First-principles data

Crystal; Symmetry; measured; Functional; Remark; Result
Co₂NbAl; P4/mmm, no. 123; "Co2NbAl (L2_1, Fm-3m): saturation moment per atom 0.338 μB; Co2NbAl (Fm-3m): ordered moment 0.67 μB (for Co)"; r2SCAN; -; "largest site-resolved magnetic moment 1.35 Bohr magnetons; saturation magnetization 0.00 T; modulus of the electron spin polarization P(E_F) 0.00 %; magnetic energy difference ΔE = E_other − E_FM (lowest-energy other order) -8 meV per magnetic atom"
CuBeAlO4; Pnma; -; r2SCAN+U; -; "largest site-resolved magnetic moment 1.01 Bohr magnetons; saturation magnetization 0.00 T; magnetic energy difference ΔE = E_other − E_FM (lowest-energy other order) -1 meV per magnetic atom"
YBi₂Mn₃O₁₁; Pn3̄, no. 201; -; HSE06; the magnetic order is undecided; "largest site-resolved magnetic moment 2.61 Bohr magnetons; saturation magnetization 0.51 T; magnetic energy difference ΔE = E_other − E_FM (lowest-energy other order) 49 meV per magnetic atom"
Ca₇Ag₂₄CuF₄₈; Cmm2, no. 35; -; r2SCAN; the magnetic order is undecided; "largest site-resolved magnetic moment 0.71 Bohr magnetons; saturation magnetization 0.06 T"
TiWO₄; P2/c, no. 13; -; r2SCAN+U; -; "largest site-resolved magnetic moment 0.86 Bohr magnetons; saturation magnetization 0.00 T; magnetic energy difference ΔE = E_other − E_FM (lowest-energy other order) -4 meV per magnetic atom"
Bi23MoSe30S6; Cm; -; r2SCAN+rVV10; the magnetic order is undecided; "largest site-resolved magnetic moment 1.99 Bohr magnetons; saturation magnetization 0.02 T; magnetic energy difference ΔE = E_other − E_FM (lowest-energy other order) 0.0 meV per magnetic atom"
Mn₉Ge; P4/m, no. 83; -; r2SCAN; the magnetic order is undecided; "largest site-resolved magnetic moment 3.68 Bohr magnetons; saturation magnetization 0.29 T; modulus of the electron spin polarization P(E_F) 1 %"
Ru₄Zn₂Si₃; P4/mmm, no. 123; -; r2SCAN; the magnetic order is undecided; "largest site-resolved magnetic moment 0.20 Bohr magnetons; saturation magnetization 0.02 T; modulus of the electron spin polarization P(E_F) 17 %; magnetic energy difference ΔE = E_other − E_FM (lowest-energy other order) 0.0 meV per magnetic atom"
Sr₈Ca₇CuO₁₆; Fmmm, no. 69; -; r2SCAN0; -; "largest site-resolved magnetic moment 0.76 Bohr magnetons; saturation magnetization 0.02 T; magnetic energy difference ΔE = E_other − E_FM (lowest-energy other order) -1 meV per magnetic atom"
Na₁₅W₄O₂₀; P1̄, no. 2; -; r2SCAN+U; the magnetic order is undecided; largest site-resolved magnetic moment 0.60 Bohr magnetons
Ni₄FeO₅; I4/m, no. 87; -; r2SCAN; -; "largest site-resolved magnetic moment 3.32 Bohr magnetons; saturation magnetization 0.00 T"
Fe₈AuAl; P4/mmm, no. 123; -; r2SCAN; the magnetic order is undecided; "largest site-resolved magnetic moment 3.05 Bohr magnetons; saturation magnetization 1.96 T; modulus of the electron spin polarization P(E_F) 45 %; magnetic energy difference ΔE = E_other − E_FM (lowest-energy other order) 0.0 meV per magnetic atom"
Ni₂IrPt₂; R3̄m, no. 166; -; r2SCAN; -; "largest site-resolved magnetic moment 0.94 Bohr magnetons; saturation magnetization 0.00 T; modulus of the electron spin polarization P(E_F) 0.00 %; magnetic energy difference ΔE = E_other − E_FM (lowest-energy other order) -26 meV per magnetic atom"
Co₁₆B₁₅; Cm, no. 8; -; r2SCAN; the magnetic order is undecided; "largest site-resolved magnetic moment 0.83 Bohr magnetons; saturation magnetization 0.00 T; modulus of the electron spin polarization P(E_F) 0.00 %; magnetic energy difference ΔE = E_other − E_FM (lowest-energy other order) -6 meV per magnetic atom"
NbCoAl; P4₁22, no. 91; -; r2SCAN; the magnetic order is undecided; "largest site-resolved magnetic moment 1.56 Bohr magnetons; saturation magnetization 0.46 T; modulus of the electron spin polarization P(E_F) 48 %; magnetic energy difference ΔE = E_other − E_FM (lowest-energy other order) 2 meV per magnetic atom"
Ni3V2O8; P4332; Ni3V2O8 (Cmce): ordered moment 2.4 μB (single crystal, for Ni, 0.1 K, single-crystal neutron diffraction); r2SCAN+U; the magnetic order is undecided; "largest site-resolved magnetic moment 1.68 Bohr magnetons; saturation magnetization 0.50 T; magnetic energy difference ΔE = E_other − E_FM (lowest-energy other order) 0.0 meV per magnetic atom"
Pb₃CdRu₄O₁₄; R3̄m, no. 166; -; r2SCAN; the magnetic order is undecided; "largest site-resolved magnetic moment 1.08 Bohr magnetons; saturation magnetization 0.00 T; modulus of the electron spin polarization P(E_F) 0.00 %"
Gd2Bi4O9; I4/m; -; r2SCAN; the magnetic order is undecided; "largest site-resolved magnetic moment 6.86 Bohr magnetons; saturation magnetization 0.00 T; magnetic energy difference ΔE = E_other − E_FM (lowest-energy other order) -2 meV per magnetic atom"
Mn₄AlB₅; Pmmm, no. 47; -; r2SCAN; -; "largest site-resolved magnetic moment 2.27 Bohr magnetons; saturation magnetization 0.00 T; modulus of the electron spin polarization P(E_F) 0.00 %; magnetic energy difference ΔE = E_other − E_FM (lowest-energy other order) -114 meV per magnetic atom"
Gd₃GaO; Pm3̄m, no. 221; -; r2SCAN; -; "largest site-resolved magnetic moment 7.01 Bohr magnetons; saturation magnetization 0.00 T; modulus of the electron spin polarization P(E_F) 0.00 %; magnetic energy difference ΔE = E_other − E_FM (lowest-energy other order) -24 meV per magnetic atom"
MnNbO₅; P4/n, no. 85; -; r2SCAN+rVV10; -; "largest site-resolved magnetic moment 1.32 Bohr magnetons; saturation magnetization 0.00 T; magnetic energy difference ΔE = E_other − E_FM (lowest-energy other order) -46 meV per magnetic atom"
Co2Al3; P-3m1; -; r2SCAN; the magnetic order is undecided; "largest site-resolved magnetic moment 0.54 Bohr magnetons; saturation magnetization 0.18 T; modulus of the electron spin polarization P(E_F) 35 %; magnetic energy difference ΔE = E_other − E_FM (lowest-energy other order) 3 meV per magnetic atom"
UOs₂SiC; Cmcm, no. 63; -; r2SCAN; -; "largest site-resolved magnetic moment 1.96 Bohr magnetons; saturation magnetization 0.00 T; modulus of the electron spin polarization P(E_F) 0.00 %; magnetic energy difference ΔE = E_other − E_FM (lowest-energy other order) -32 meV per magnetic atom"
Sr₂₀TiO₂₁; P3̄, no. 147; -; r2SCAN; -; "largest site-resolved magnetic moment 1.33 Bohr magnetons; saturation magnetization 0.00 T; magnetic energy difference ΔE = E_other − E_FM (lowest-energy other order) -2 meV per magnetic atom"